At the DFT-PBEsol level, AlB$_{2}$P$_{2}$As [I-4m2] (+1% strain applied along the [001] axis) shows a calculated E$_{g}$^dir of 0.606 eV.
According to PBE0@PBE, zincblende BeTe (external pressure of 2 GPa) has a calculated E$_{g}$^dir of 5.088 eV. Experimentally, BeTe (F-43m) at ambient pressure has a smallest direct gap of 4.2 eV.
At the GW (G0W0 from PBE) level, rocksalt SrSe [Fm-3m] (-1.5% equibiaxial strain in (001)) shows a calculated E$_{g}$^dir of 4.019 eV. As measured, unstrained SrSe (NaCl type, Fm-3m) has a smallest direct gap of 4.47 eV (single crystal, 2 K, direct gap at X point).
According to PBE0@PBE, 2H-SiC (-2.4% strain applied along the [0001] axis) has a calculated E$_{g}$^dir of 5.548 eV. When unstrained SiC (3C, F-43m) is measured, the smallest direct gap is 6.0 eV (298 K).
At the B3PW91 level, α-GeTe [R3m] (at 1 GPa) shows a calculated E$_{g}$^dir of 1.389 eV.
At the HSE06@PBE level, ZnSe (+2% equibiaxial strain in (001)) shows a calculated E$_{g}$^dir of 2.206 eV. Experimentally, unstrained ZnSe (F-43m) has a band gap of 2.8 eV (0 K).
At the GW (G0W0 from LDA) level, B1 RbCl shows a calculated E$_{g}$^dir of 7.832 eV. Measurements on it find a band gap of 8.5 eV (rock salt, mostly low-temperature values).
At the PBE0 level, c-BN shows a calculated E$_{g}$^dir of 11.32 eV. Measurements on BN (hexagonal (h-BN), P63/mmc) find a smallest direct gap of 6.45 eV (film, doped, 300 K, photocurrent excitation spectroscopy).
At the DFT-HSE06 level, half-Heusler ScNiSb shows a calculated E$_{g}$^dir of 1.660 eV.
At the PBEsol0 level, Al2PSb [P-4m2] (+2% uniaxial strain along [100]) shows a calculated E$_{g}$^dir of 1.776 eV.
At the GW (G0W0 from PBE) level, zincblende ZnO (+2.25% equibiaxial strain in (001)) shows a calculated E$_{g}$^dir of 1.685 eV. In experiments on unstrained ZnO (zinc blende, F-43m), the band gap is 3.27 eV.
According to PW91, La$_{2}$Se$_{3}$ [P-3m1] has a calculated E$_{g}$^dir of 1.804 eV. In the lab, La2Se3 (I-43d) shows a band gap of 2.3 eV.
At the PBE0@PBE level, CaMg$_{2}$Sb$_{2}$ [P-3m1] (-1.5% equibiaxial strain in (0001)) shows a calculated E$_{g}$^dir of 2.983 eV.
According to DFT-HSE06, half-Heusler HfNiSn has a calculated E$_{g}$^dir of 1.487 eV.
At the GW (G0W0 from PBE) level, YScGa2N4 [P4mm] (on the lattice of YScIn2N4) shows a calculated E$_{g}$^dir of 0.525 eV.
At the DFT-PBEsol level, C [Fd-3m] (+1.6% equibiaxial strain in (001)) shows a calculated E$_{g}$^dir of 5.134 eV. Experiment gives unstrained C (diamond, Fd-3m) a smallest direct gap of 7.3 eV (Γ25'v to Γ15c).
According to RPBE, smithsonite (ZnCO$_{3}$) [R-3c] has a calculated E$_{g}$^dir of 4.698 eV.
According to HSE06@PBE, MgO (shear strain of +1.12% between the [001] and [110] directions) has a calculated E$_{g}$^dir of 6.425 eV. As measured, unstrained MgO (rock-salt, Fm-3m) has a band gap of 7.8 eV (approximate).
At the GFN1-xTB (tight binding) level, cubic BAs (-2.4% equibiaxial strain in (001)) shows a calculated E$_{g}$^dir of 3.396 eV. Experiment gives unstrained BAs (zinc blende, F-43m) a smallest direct gap of 4.12 eV (300 K, spectroscopic ellipsometry).
According to revPBE+D3, BeO [P42/mnm] has a calculated E$_{g}$^dir of 7.357 eV. Experimentally, BeO (P63mc) has a band gap of 10.6 eV.
According to LDA+SOC, antifluorite Li$_{2}$Se (+0.5% equibiaxial strain in (001)) has a calculated E$_{g}$^dir of 3.143 eV.
According to DFT-PBEsol, Si$_{2}$N$_{2}$O [Cmc2$_{1}$] (ε = +3% along [010], all other strain components zero) has a calculated E$_{g}$^dir of 4.760 eV.
According to HSE06@PBE, Ga$_{2}$AlAs$_{3}$ [I-4m2] has a calculated E$_{g}$^dir of 1.625 eV.
At the GW (G0W0 from PBE) level, rutile SnO2 [P42/mnm] shows a calculated E$_{g}$^dir of 2.412 eV. As measured, it has a band gap of 3.54 eV.